Calculated properties

pyrite-type PtSb2 (Pa-3) | r²SCANh | cell volume per atom 22.6 Å^3/atom [experiment: volume = 22.28 Å³/atom (diffraction)]
orthorhombic ZnGeN2 (No. 33) | SCAN | E_form -0.30 eV atom⁻¹
A15 Cr3Ga (Pm-3n) | r²SCAN+rVV10 | Cr spin moment 2.90 Bohr magnetons
rock-salt SrO (No. 225), using the r²SCAN-relaxed structure | G₀W₀@PBE | calculated energy gap 5.39 eV [experiment: band gap = 5.8 eV]
SrTa2O6 (Pnma) | r²SCAN | E_form -3.30 eV atom⁻¹
Mo (No. 229) | HSE06+D3 | TD 521 K [experiment: Debye temperature = 450 K (compiled low-temperature limit)]
altaite (PbTe) | HSE06 | calculated direct band gap 1.17 eV [experiment: smallest direct gap = 0.32 eV (rocksalt, 300 K)]
CdK3B5O10 (No. 14) | vdW-DF3-opt2 | lattice parameter along the a axis 7.489 angstrom | lattice constant b 18.786 angstrom | unit-cell edge length c 8.373 angstrom | β 120.14 deg
BaZnOS (Cmcm) | HSE06 | lattice constant b 12.941 angstrom | unit-cell edge length c 6.126 angstrom [experiment: a = 3.962, b = 12.854, c = 6.117 Å (240 K, diffraction, on the paper's own axes)]
Nb2Mn4O9 (No. 165) | B3LYP | cell volume per atom 11.9 Å^3/atom [experiment: volume = 11.74 Å³/atom (diffraction)]
Cd2SrSb2 (No. 164), structure relaxed with r2SCAN+rVV10 | G₀W₀@r²SCAN | calculated direct band gap 0.79 eV
K2Si2O5 (Cc) | PET-OMat (a learned potential that was trained on PBE), at its own relaxed structure and not DFT's | cell volume per atom 16.1 Å^3/atom [experiment: volume = 15.15 Å³/atom (150 K, diffraction)]
Cu3Ba4Ge20 (No. 223) | MS2 | E_form -0.30 eV atom⁻¹
SnGeS3 (P21/c) | r²SCAN0 | calculated energy gap 3.41 eV [experiment: band gap = 2.23 eV]
cubic Hf3N4 | revTPSS | cell volume per atom 10.6 Å^3/atom [experiment: volume = 10.75 Å³/atom (diffraction)]
rock-salt LaN | revPBE+D3 | longitudinal sound speed 5.60 km s⁻¹ | shear wave velocity 3.17 km s⁻¹ | TD 398 K [experiment: Debye temperature = 300 K (calorimetric)]